Calculated properties

| Compound | Symmetry | System | Method | Remark | Result | experiment |
|---|---|---|---|---|---|---|
| cubic CsSnBr3 | - | - | GW (G0W0@PBE) | - | computed lowest direct band-gap energy E_dir 1.385 eV | - |
| wurtzite InSb | - | -1% biaxial strain in the (10-10) plane | PET-MAD-S 1.6 (machine-learned potential) | - | lowest q = 0 optical phonon frequency ν_opt (minus sign if imaginary) 33.98 1/cm | - |
| orthorhombic AgScOSe | Pmm2, #25 | at 2 GPa | PBE+D3(BJ) | - | a-axis length 3.137 Å; cell length b 4.750 Å; unit cell dimension c 6.361 Å; calculated density 4.341 g/cm3; ⟨dNN⟩ 2.213 Å; average Sc-site bond length (2 nearest neighbors) 1.889 Å | - |
| CdI2 | - | free-standing 2D crystal | PET-MAD-S 1.6 (machine-learned potential) | - | ΔHf -0.9 eV per atom | - |
| hexagonal MoVTe4 | P-6m2, #187 | - | DFT-r2SCAN | - | largest local magnetic moment (spin contribution) 1.213 μB | - |
| trigonal SnTaS4 | P3m1, #156 | - | SevenNet-l3i5 (machine-learned potential) | doubtful: it includes the strain energy of another functional's geometry | ΔHf -0.6 eV per atom | - |
| orthorhombic Mn2PtPd | Pmmm, #47 | +3.6% uniaxial strain along [100] | DFT (LDA) | - | magnetic moment per atom 0.0 μB/atom | - |
| chalcopyrite AgAlSe2 | I-42d | - | PET-OMAD-S (machine-learned potential) | - | cell volume per atom 24 Å³/atom | volume 23.83 Å³/atom (diffraction) |
| trigonal Fe2CoNi | P3m1, #156 | - | EAM (force field) | - | VRH shear modulus G 41.84 GPa; isotropic Young's modulus in the Voigt–Reuss–Hill (VRH) scheme 114.0 GPa; elastic constant C11 204.6 GPa; elastic constant C12 150.3 GPa; elastic constant C13 68.29 GPa; elastic constant C33 261.3 GPa | - |
| La2Co2O3Se2 | I4/mmm | spins alternating (101) planes | DFT-PBEsol | - | calculated density 7.191 g/cm3; ⟨dNN⟩ 2.270 Å | - |
| trigonal V6CN2 | P312, #149 | - | PET-MAD-S 1.6 (machine-learned potential) | - | cell volume per atom 10 Å³/atom | - |
| rocksalt TaC | Fm-3m, #225 | - | DFT-PBE | - | density of states within about 0.2 eV of the Fermi energy 0.320 states/eV per atom; mean Fermi speed 9.473 10⁵ m/s; unscreened plasma energy averaged over polarisation directions 8.155 eV; directionally averaged resistivity–mean free path product 7.072 10⁻¹⁶ Ω m² | plasma energy 7.9 eV (fit to optical phase data) |
| hexagonal Zn2In2O5 | P63/mmc, #194 | - | MACE-MPA-0 (machine-learned potential) | - | elastic constant C44 44.72 GPa; Poisson's ratio (Voigt–Reuss–Hill average) 0.354; polycrystalline longitudinal sound velocity 5.686 km/s; transverse acoustic velocity vT in polycrystalline form 2.706 km/s; θD from elastic constants 380.4 K | - |
| orthorhombic SnGe | Fmmm, #69 | +1.2% shear strain between [100] and [010] | DFT (LDA) | - | density of states within about 0.2 eV of the Fermi energy 0.387 states/eV per atom; mean Fermi speed 8.936 10⁵ m/s | - |
| Co3Pt | Pm-3m | - | DFT (LDA) | - | density of states within about 0.2 eV of the Fermi energy 1.279 states/eV per atom; mean Fermi speed 3.203 10⁵ m/s; spin polarisation of the electronic states near the Fermi level -55.81 %; largest local magnetic moment (spin contribution) 1.676 μB | - |
| In3Ga2AlP6 | Cm | - | DFT (LDA) | - | ΔHf -0.3 eV per atom | - |